First-principles data

Compound  Space group  System  Functional  Remark  Result  expt.
wurtzite gallium nitride  -  under biaxial strain of -0.75% in the (0001) plane  DFT-PBEsol  -  total (electronic + ionic) dielectric constant 10.2  unstrained GaN (wurtzite, P63mc): static permittivity = 9
CdMnO₂  P3m1  -  DFT-PBEsol  -  density of electronic states g(E) within roughly 0.4 eV on either side of the Fermi level 0.167 states/eV per atom; spin polarisation near the Fermi level 66.18 %; highest spin moment of any atom 4.350 Bohr magnetons  -
La₄O₂S₂Se₃  Amm2  -  AM05  -  average electron effective mass 0.40 m_0  -
tetragonal rutile tin dioxide  -  -  MACE-MPA-0 (machine-learned potential)  -  ΔE relative to P63/mmc -467.9 meV per atom  -
KAs4O6I  P6/mmm  -  DFT (LDA)  without LO-TO splitting  top zone-centre optical mode 760 cm-1  -
CuGaSe₄Zn₂  R3m  under biaxial strain of -1% in the (0001) plane  MACE-MPA-0 (machine-learned potential)  -  E_strained − E_unstrained 1.543 meV per atom; average in-plane stress (tensile positive) -1.059 GPa  -
Fe3SSe2  P-3m1  -  DFT-PBE  -  net magnetization 0.94 μB per atom  -
Pb2HfTiO6  P4/mmm  -  MACE-MPA-0 (machine-learned potential)  -  mean atomic volume 13.5 A^3/atom  -
CuNi  Pm3̄m  -  revPBE  -  ⟨v_F⟩ 2.059 10⁵ m/s; highest spin moment of any atom 0.203 Bohr magnetons  -
CrPt₃Si₄  R3  -  PET-OMat-S (machine-learned potential)  -  arithmetic mean of the Voigt and Reuss shear moduli 46.12 GPa; Young's modulus (Voigt–Reuss–Hill average) 127.8 GPa; elastic constant C11 236.2 GPa; elastic constant C12 163.3 GPa; elastic constant C13 150.3 GPa; elastic constant C33 286.2 GPa  -
HfO₉Sr₃Ti₂  P4/mmm  12 GPa  DFT-r2SCAN  -  calculated smallest direct gap 2.481 eV  -
SbW  P6₃/mmc  -  DFT-PBEsol  -  D_calc 12.01 g/cc; lattice constant a 4.355 Å; c-axis length 5.147 Å  -
cubic strontium nickel tungstate  -  -  MACE-MPA-0 (machine-learned potential)  -  mean atomic volume 12.8 A^3/atom  Sr2NiWO6 (I4/m): volume = 12.22 Å³/atom (diffraction)
Ga4Te3Se  P3m1  +1.5% biaxial strain in the (0001) plane  HSE06@PBE  -  calculated smallest direct gap 0.269 eV  -
ScAlN2  P3m1  at 5 GPa  DFT-PBEsol  -  mean atomic volume 11.9 A^3/atom  -
Pt₂Si (diplatinum silicide)  P6̄2m  5 GPa  DFT-PBEsol  -  density of electronic states g(E) within roughly 0.2 eV on either side of the Fermi level 0.211 states/eV per atom  -
Mo2SSeTe2  P3m1  -  HSEsol  doubtful  calculated band gap 0.46 eV  -
tetragonal lithium indium oxide  -  under biaxial strain of -1.2% in the (001) plane  DFT-PBEsol  -  average electron effective mass 0.28 m_0  -
ordered Hg₀.₅Zn₀.₅S  P3m1  +0.8% uniaxial strain parallel to [0001]  DFT-PBEsol  -  calculated band gap 0.23 eV  -
ordered Ga₀.₇₅Al₀.₂₅As  Pm  [001], [100] shear strain component = +4.5%  PET-OMat-S+D3(BJ) (machine-learned potential)  -  E_strained − E_unstrained 4.791 meV per atom; shear stress component 1.489 GPa  -
TiTaSiGe  Pmm2  +1% uniaxial strain along [010]  r2SCAN+rVV10  -  density of electronic states g(E) within roughly 0.2 eV on either side of the Fermi level 0.483 states/eV per atom  -
ordered Sr₀.₅Ba₀.₅HfO₃  P4/mmm  -  DFT-PBE  -  mean atomic volume 14.5 A^3/atom  -
InTe (indium monotelluride)  C2/m  under biaxial strain of -1.5% in the (001) plane  r2SCAN+D3(BJ)  -  calculated band gap 0.39 eV  unstrained InTe (I4/mcm): band gap = 0.22 eV (polycrystal, optical absorption)
O₂PbSeTi  P4/mmm  -  MACE-MPA-0+D3(BJ) (machine-learned potential)  without LO-TO splitting  top zone-centre optical mode 346 cm-1  -
YNiC2  Amm2  -  DFT-PBE  -  density of electronic states g(E) within roughly 0.2 eV on either side of the Fermi level 0.323 states/eV per atom; ⟨v_F⟩ 3.494 10⁵ m/s  -
Br₁₀ClIRb₁₂  C2/m  1.5 GPa  TPSS  -  calculated smallest direct gap 4.322 eV  -
Ba₂O₆SnTi  P4/mmm  -  AM05  -  calculated smallest direct gap 2.059 eV  -
cubic double perovskite BYNO  -  under biaxial strain of -2% in the (111) plane  LAK  -  mean atomic volume 15.3 A^3/atom  unstrained Ba2YNbO6 (Fm-3m): volume = 14.99 Å³/atom (diffraction)
Hf₂KO₆Sc  Pmm2  -  DFT-PBEsol  -  enthalpy of formation -3.20 eV atom⁻¹  -
Nb2MoWS8  -  sheet, +0.5% biaxial strain in its plane  DFT (LDA)  -  density of electronic states g(E) within roughly 0.2 eV on either side of the Fermi level 0.356 states/eV per atom  -
NbTaCo2  P4/mmm  -  SevenNet-0 (machine-learned potential)  -  elastic constant C44 15.44 GPa; Voigt-Reuss-Hill Poisson ratio ν_VRH 0.447; longitudinal wave velocity of the polycrystalline aggregate 4.241 km/s; transverse elastic wave velocity in the polycrystal 1.312 km/s; Debye temperature from elastic constants 181.5 K  -
NbO₈Ti₃  Immm  -  PET-OMat-S (machine-learned potential)  -  compression modulus 208 GPa  -